| Compound | Space group | Case | Functional | Bulk modulus [GPa] | experiment |
|---|---|---|---|---|---|
| MnFe₂CoB₂ | Cm, no. 8 | - | SevenNet-0 (machine-learned potential) | 189 | - |
| Al3PAs2 | P3m1 | - | MACE-MPA-0 (machine-learned potential) | 88 | - |
| Cd2AsI | R3m | - | DFT-LDA | 32 | - |
| B₆N₅As | R32, no. 155 | - | GFN1-xTB (tight binding) | 135 | - |
| Pt₃Ag₅ | Pm, no. 6 | - | SevenNet-0 (machine-learned potential) | 131 | - |
| ZnSn₃Te₄ | Pm3̄m, no. 221 | - | SevenNet-0 (machine-learned potential) | 37 | - |
| LuIn₂Ga | P4/mmm, no. 123 | - | GGA-PBEsol | 69 | - |
| Nb | - | - | GGA-PBEsol | 184 | bulk modulus = 170.2 GPa (298 K, isothermal) |
| InAlPSb | R3m, no. 160 | - | r²SCAN | 61 | - |
| Al₄P₂AsSb | R3m, no. 160 | - | GFN1-xTB (tight binding) | 70 | - |
| MgZnSe₂ | P3m1, no. 156 | - | PET-OMAD-S+D3(BJ) (machine-learned potential) | 56 | - |
| NbOSe | Cmmm, no. 65 | - | SevenNet-0 (machine-learned potential) | 128 | - |
| La₂RuAlO₆ | P4/mmm, no. 123 | - | PET-OMat-S (machine-learned potential) | 185 | - |
| rocksalt LiCl | - | - | GGA-PBEsol | 35 | bulk modulus = 28.73 GPa (rock salt, 300 K, adiabatic, ultrasonic pulse) |
| 3R-CuAlO₂ | - | - | SevenNet-0 (machine-learned potential) | 164 | bulk modulus = 200 GPa (high-pressure X-ray diffraction) |
| bcc K | - | - | r2SCAN+D3(BJ)+SOC | 4 | bulk modulus = 3.2 GPa (experimental value quoted from Kittel's table) |
| ZrOS | P3m1, no. 156 | - | rev-vdW-DF2 | 63 | - |
| Hg₂Zn₅S₆Se | R3m, no. 160 | - | SevenNet-l3i5 (machine-learned potential) | 60 | - |
| L10 CoPt | - | - | GGA-PBEsol | 253 | - |
| BaSnO₃ | Pm3̄m, no. 221 | lattice parameters set to BaFeO₃ values | PET-OMat-S (machine-learned potential) | 229 | BaSnO3 (cubic perovskite, Pm-3m): bulk modulus = 176 GPa (powder, 300 K, high-pressure synchrotron x-ray diffraction) |
| Ta2NbC3 | Immm | - | MACE-MPA-0 (machine-learned potential) | 368 | - |
| InGa₃Al₃As₇ | Cm, no. 8 | - | PET-OMAD-S (machine-learned potential) | 63 | - |
| In₂GaSb₃ | I4̄m2, no. 119 | - | PET-OMat-S (machine-learned potential) | 37 | - |
| Co₂PBi | P6̄m2, no. 187 | - | PET-OMat-S (machine-learned potential) | 106 | - |
| SrAl2HfO6 | P4/mmm | - | r2SCAN+rVV10 | 220 | - |
| NbRhCo₂ | P4/mmm, no. 123 | - | PET-OMat-S (machine-learned potential) | 222 | - |
| Pb₂TiSnO₆ | P4/mmm, no. 123 | - | GGA-PBEsol | 176 | - |
| NaLiVO₂ | Cm, no. 8 | - | MACE-MPA-0 (machine-learned potential) | 42 | - |
| rock-salt ZnTe | Fm-3m | - | DFT-LDA | 69 | ZnTe (zincblende, F-43m): bulk modulus = 51 GPa |
| L12 ScIn₃ | - | - | PW91 | 56 | - |
| In₂Al₂AsSb₃ | Pmm2, no. 25 | - | SevenNet-l3i5 (machine-learned potential) | 45 | - |
| In2GaAlS6 | R3 | R3 order with 88% unlike pairs | PET-OMAD-S (machine-learned potential) | 85 | - |